Task: estimate the PET-OMat-S (machine-learned potential) result for CoFe (space group R-3m).
Answer: average volume per atom 11.3 A^3/atom
Experimentally, CoFe (Pm-3m) has a volume of 11.66 Å³/atom (diffraction).

Q: What does PBEsol give for a (100)-oriented surface of Zn2Al5 (space group C2/m) (9.4-Å-thick slab)?
A: The mean density of states in a window of roughly ±0.2 eV centred on E_F is 0.433 states/eV per atom.

Task: estimate the PBE result for a (001) film of Ta (about 10 Å thick, with Au for the outermost Ta).
Answer: mean density of states in a window of roughly ±0.2 eV centred on E_F 0.939 states/eV per atom

Task: estimate the SevenNet-0 (machine-learned potential) result for δ′-NbN (space group P6_3/mmc).
Answer: average volume per atom 11.0 A^3/atom
Measurements on it find a volume of 10.55 Å³/atom (diffraction).

Task: estimate the GFN1-xTB (tight binding) result for GeSi2N4 (space group I-42d).
Answer: average volume per atom 10.9 A^3/atom

Q: What does EAM (force field) give for PtCu2Al2 (space group C2/m)?
A: The bulk modulus B_0 is 122 GPa.

Task: estimate the vdW-DF-cx result for a (001)-oriented surface of Ruddlesden-Popper Ba2ZrO4 (space group I4/mmm) (6.7-Å-thick slab).
Answer: ionization potential (IP) 3.16 eV

Task: estimate the PBE result for a neutral O-site vacancy (site 2 of 3) in theta-Al2O3 (space group C2/m) (Al-rich limit, 30-atom supercell).
Answer: E_form 1.14 eV